Computed values

Calculations on Cd2AsCl in R3m, no. 160 with DFT-PBEsol (remark: doubtful) yield a Hill shear modulus of 9.97 GPa, a Young's modulus (Voigt–Reuss–Hill average) of 27.20 GPa, a c11 of 71.54 GPa, a c12 of 43.02 GPa, a c13 of 16.95 GPa and a c33 of 35.53 GPa.
Calculations on NiSi in Pmmn, no. 59 (+1.2% (010) biaxial strain) with DFT-PBEsol yield a cell volume per atom of 11 A^3/atom. In the lab, unstrained NiSi (Pnma) shows a volume of 12.09 Å³/atom (diffraction).
Calculations on ZnF2 in Pbcn with DFT-r2SCAN yield a relative energy (rutile phase = 0) of 2.35 meV per atom.
With rev-vdW-DF2, we obtain for Li2SiO3 in Cmc21, no. 36 (-3.6% (001) biaxial strain) a hole effective mass mh* harmonically averaged over directions of 3.079 m₀, an E_strained − E_unstrained of 13.72 meV per atom and a direction-averaged in-plane stress σip (positive for tension) of -6.555 GPa.
With DFT-PBEsol, we obtain for Al2Ga3InP2As4 in P1, no. 1 (ε_[100] = -2%, uniaxial) a cell volume per atom of 22 A^3/atom.
With DFT-r2SCAN, we obtain for body-centered cubic Na a density of electronic states g(E) within roughly 0.2 eV on either side of the Fermi level of 0.446 states/eV per atom and a Fermi velocity averaged over the Fermi surface of 11.26 10⁵ m/s.
With PBE+U, we obtain for Cr2KCs2F9 in P63/mmc, no. 194 a maximum local spin moment of 2.890 μ_B.
Calculations on InCu2ScO4 in C2/m, no. 12 with SevenNet-0 (machine-learned potential) (remark: without LO-TO splitting) yield a highest optical phonon frequency at Γ of 661 1/cm.